DFT results

[mBEEF] orthorhombic Ca₂RuIrGaSi (space group Pmm2), +2.25% shear, axes [010] and [100]: electronic density of states near the Fermi level (within about 0.2 eV) = 0.266 states/eV per atom, shear stress = 1.554 GPa
[hybrid DFT (HSE06)] tetragonal Zr₃GeO₈ (space group I-42m), -2% equibiaxial strain in (110): calculated band gap = 5.5 eV
[DFT (r2SCAN)] rhombohedral Cd₄S₂SeTe (space group R3m), +1.5% strain applied along the [1-100] axis: atomic volume = 29 Å³ per atom
[PET-OMat-S (machine-learned potential)] wurtzite CdTe (space group P6₃mc) (remark: without LO-TO splitting): highest phonon wavenumber at q = 0 (without LO–TO splitting) = 134 cm⁻¹ [lab value: CdTe (F-43m): highest zone-centre phonon = 141 cm⁻¹ (Raman scattering)]
[WC] orthorhombic Ti₂CN (space group Pnnm): atomic volume = 10 Å³ per atom
[SevenNet-l3i5+D3(BJ) (machine-learned potential)] Al3B3As4Sb2 (space group P3m1): G_VRH = 32.66 GPa, Hill-averaged Young's modulus = 85.41 GPa, elastic tensor component C11 = 111.2 GPa, elastic tensor component C12 = 39.28 GPa, elastic tensor component C13 = 53.84 GPa, elastic tensor component C33 = 167.9 GPa
[EAM (force field)] orthorhombic Ta₃WCo₂ (space group Fmm2), -1.5% equibiaxial strain in (001): lowest Γ-point phonon frequency excluding acoustic modes (imaginary reported as negative) = 81.66 cm⁻¹
[DFT (r2SCAN)] tetragonal RuCoGa₂ (space group P4/mmm), cell parameters taken from RuPtGa₂: electronic density of states near the Fermi level (within about 0.2 eV) = 0.447 states/eV per atom, Fermi velocity averaged over the Fermi surface = 4.473 10⁵ m/s, spin polarisation in the vicinity of the Fermi level = -44.74 %, maximum local spin moment = 1.139 Bohr magnetons, Drude ħω_p (rms average over x, y and z) = 4.684 eV, bare in-plane plasma frequency ωp,ab = 4.503 eV
[MACE-MPA-0 (machine-learned potential)] Cd2In2O5 (space group R3m): lowest Γ-point phonon frequency excluding acoustic modes (imaginary reported as negative) = 38.84 cm⁻¹
[BEEF-vdW] orthorhombic TiAu₃ (space group Fmmm): atomic volume = 18 Å³ per atom
[hybrid DFT (HSE06)] cubic MgZrIrIn (space group F-43m): calculated min. direct gap = 1.851 eV
[DFT (r2SCAN)] CaAuAs (space group P-6m2), +4.5% uniaxial strain along [1-100]: atomic volume = 23 Å³ per atom
[DFT (r2SCAN)] tetragonal CoNi₂Ga₃ (space group P4/mmm), pressurized to 8 GPa: atomic volume = 11 Å³ per atom
[DFT (r2SCAN)] tetragonal K₃VO₄ (space group I-42m): ε(0) = 6
[DFT-PBEsol] ZrRuGa (space group P-62m): B0 = 184 GPa
[TASK] rock-salt InP (space group Fm-3m), -1% equibiaxial strain in (110): electronic density of states near the Fermi level (within about 0.2 eV) = 0.464 states/eV per atom, Fermi velocity averaged over the Fermi surface = 7.082 10⁵ m/s